Simulation summary

Formula & Symmetry & System & Functional & Remark & Result & lab value \\
\hline
BaMgCu & P4/nmm & - & r²SCAN+rVV10 & - & N(E) within ~0.2 eV of E$_{F}$ 0.704 states/eV per atom & - \\
ScSiTe3 & P-31m & - & LDA & without LO-TO splitting & highest phonon wavenumber at q = 0 (without LO–TO splitting) 518 cm^-1 & - \\
BeZn$_{3}$Te$_{4}$ & R3m & - & r2SCAN & without LO-TO splitting & highest phonon wavenumber at q = 0 (without LO–TO splitting) 463 cm^-1 & - \\
BaGe$_{2}$Si$_{2}$ & P-3m1 & - & PET-OMat-S (machine-learned potential) & - & formation enthalpy -0.1 eV per atom & - \\
SnGe3Te4 & P3m1 & - & rVV10 & - & C33 28.34 GPa; C44 5.31 GPa; maximum zone-centre phonon frequency ω$_{max}$ of the modelled cell 180.6 cm^-1; mixing enthalpy with respect to P3m1 GeTe and P3m1 SnTe 5.723 meV atom⁻¹; polycrystalline Poisson's ratio ν (Hill average) 0.302 & SnGe3Te4 (alloy, R3m): Poisson's ratio 0.29 (resonant ultrasound spectroscopy at room temperature) \\
Rb$_{3}$LaBr$_{6}$ & C2/m & - & PBEsol & - & direction-averaged optical dielectric constant 2.772; directionally averaged long-wavelength refractive index 1.665 & - \\
Pb$_{3}$Sn$_{2}$S$_{2}$Se$_{3}$ & R3m & -1.5% biaxial strain in the (11-20) plane, other dimensions held & HISS+SOC & - & calculated band gap E$_{g}$ 0.0 eV & - \\
PbCdSe$_{2}$ & Pmc2$_{1}$ & - & PBEsol & - & calculated minimum vertical band gap 1.697 eV & - \\
YTiHfIr2 & I-4m2 & - & PBEsol & - & wavenumber of the lowest-lying optical phonon at the Brillouin zone centre (negative if imaginary) 82.26 cm^-1; ρ$_{ph}$(300 K) in the ab plane 52.36 μΩ cm; 300 K lattice-scattering resistivity along c 57.85 μΩ cm; EPC constant λ 0.428; electron mean free path (EMFP) at 300 K 3.281 nm & - \\
WRu$_{2}$Zn & P4/mmm & - & HSE06 & - & bulk modulus K 245 GPa & - \\
B3 AlSb & - & -1.5% biaxial strain in the (110) plane & AM05 & - & E$_{strained}$ − E$_{unstrained}$ 4.538 meV atom⁻¹; average of the two in-plane principal stresses (tension taken as positive) -1.675 GPa & - \\
Zr5NbN6 & P-6m2 & - & WC & doubtful: it includes the strain energy of another functional's geometry & formation enthalpy -2.0 eV per atom & - \\